Calculated properties

* Au2AgZn intermetallic (space group P4/mmm): PET-MAD-S 1.6 (machine-learned potential) volume 17 Å³/atom
* potassium lanthanum oxide KLaO2 (space group R-3m): DFT (LDA) volume 18 Å³/atom [experimental value: volume = 18.49 Å³/atom (diffraction)]